DFT results

Formula & Space group & Case & Theory & Remark & Ionization potential [eV] & expt. \\
\hline
hafnium zirconium oxide HfZrO$_{4}$ & I4$_{1}$/a & (110) face, slab thickness = 5.4 Å & PBEsol & - & 5.29 & - \\
(111) cuprite-type Ag$_{2}$O surface & - & slab thickness = 8.2 Å & r2SCAN & - & 5.14 & - \\
magnesium zinc oxide Mg$_{2}$ZnO$_{3}$ & - & film with its surfaces parallel to the (001) planes, parent-cubic {110} orientation, thickness of about 9 Å, with replacement of the outermost magnesium by calcium & LDA & - & 3.10 & - \\
(100) Si$_{3}$CGe$_{2}$ surface & Imm2 & slab thickness = 3.6 Å & PBE & - & 4.98 & - \\
zinc-blende AlAs & F-43m & (110) surface, 18.2 Å film & PW91 & - & 5.36 & AlAs (F-43m): ionisation energy 6 eV \\
(001) anatase HfO$_{2}$ surface & - & slab thickness = 13.2 Å & HSE06 & - & 6.93 & - \\
LiCl & - & (10-10) film, about 14 Å thick, with I for the outermost Cl & HSE06@PBE & - & 6.31 & - \\
(100) SnSi$_{2}$CGe$_{2}$ surface & Imm2 & slab thickness = 3.6 Å & PBEsol & - & 4.77 & - \\
chromium niobium oxide CrNbO$_{4}$ & I$\bar{4}$m2 & (100) face, slab thickness = 7.7 Å & AM05 & - & 4.78 & - \\
yttrium scandium indium nitride YSc$_{2}$InN$_{4}$ & I$\bar{4}$m2 & (100) face, slab thickness = 6.9 Å & RPBE & - & 3.29 & - \\
Sc2TiSiO7 & Cm & (010) surface, 13.0 Å film & HSE03 & - & 7.19 & - \\
scandium aluminum nitride Sc$_{3}$Al$_{2}$N$_{5}$ & C2/m & (100) face, slab thickness = 17.7 Å & PBE & - & 4.98 & - \\
cadmium indium selenide CdIn$_{2}$Se$_{4}$ & I$\bar{4}$2m & (101) face, slab thickness = 5.3 Å & HSE06@PBE & - & 6.48 & - \\
lanthanum yttrium oxide LaYO$_{3}$ & R32 & (10$\bar{1}$0) face, slab thickness = 5.2 Å & WC & - & 3.82 & - \\
(110) LiAsSe$_{2}$ surface & C2/m & slab thickness = 10.8 Å & PBE & - & 5.07 & - \\
As$_{2}$O$_{3}$ & P2$_{1}$/c & 2D sheet, 1L nanosheet & PBE+D3(BJ) & - & 6.19 & - \\
rhombohedral MoS$_{2}$ & - & 2D sheet, 1L nanosheet & PBEsol & - & 5.99 & MoS2 (2H monolayer, P63/mmc): ionisation energy 6.02 eV (monolayer, UPS) \\
InGaAl2S6(010) surface & Cm & 5.5 Å thin film & PBEsol & - & 6.06 & - \\
Hf3SSe5 & R3 & sheet, 1 layer & optB88-vdW & - & 6.01 & - \\
Sb$_{2}$Se$_{3}$ & Pnma & 2D sheet, 1L nanosheet & vdW-DF-cx & - & 5.23 & Sb2Se3 (orthorhombic, Pbnm setting, Pnma): ionisation energy 5.13 eV ((100) face, XPS valence band edge and secondary electron cut-off) \\
SnGeSTe & R3m & (11-20) surface, 6.2 Å film & LDA & - & 4.72 & - \\
(11$\bar{2}$0) CaHCl surface & P6$_{3}$/mmc & slab thickness = 5.8 Å & PBE & - & 4.57 & - \\
Ge$_{2}$SeS & - & 2D sheet & PBEsol & - & 4.73 & - \\
WMoTeSe$_{3}$ & - & 2D sheet & optB88-vdW & doubtful & 5.38 & - \\